Calculated properties

| compound | space group | case | experimental value | functional | result |
|---|---|---|---|---|---|
| KNaBi4V2O12 | P1, triclinic | - | - | r²SCAN+rVV10 | shear elastic modulus 21 GPa; elastic modulus (E) 54 GPa |
| MoCu3 | Fm-3m | - | - | DFT (r2SCAN) | net spin moment 0.00 μB/atom |
| Pt7Al3O6 | P-3m1, trigonal | (0001) surface | - | DFT (r2SCAN) | surface energy 1.43 J/m² |
| Co2FeRuS5 | C2/m, monoclinic | - | - | r²SCAN+rVV10 | calculated band gap 0.22 eV |
| Rh2FeAl | P4/mmm, tetragonal | - | - | DFT (r2SCAN) | net spin moment 1.12 μB/atom |
| PtSi3 | P-3m1, trigonal | - | - | DFT (r2SCAN) | atomic volume 17.6 Å³ per atom |
| IrZn2Sb | P6_3cm, hexagonal | - | - | r²SCAN+rVV10 | net spin moment 0.00 μB/atom |
| MnFeO3 | R3, rhombohedral | - | - | DFT (r2SCAN) | atomic volume 9.9 Å³ per atom |
| VCo3Be2 | P-3m1, trigonal | - | - | DFT (r2SCAN) | shear elastic modulus 123 GPa; elastic modulus (E) 305 GPa |
| NiTe (nickel(II) telluride) | R-3m, rhombohedral | - | NiTe (P63/mmc): volume 18.15 Å³/atom (diffraction) | r²SCAN+rVV10 | atomic volume 21.0 Å³ per atom |
| MgZr2CN2 | R3m | (11-20) surface | - | DFT (r2SCAN) | surface energy 2.36 J/m² |
| ReN2 (rhenium dinitride) | C2/m, monoclinic | - | - | DFT (r2SCAN) | shear elastic modulus 238 GPa; elastic modulus (E) 594 GPa |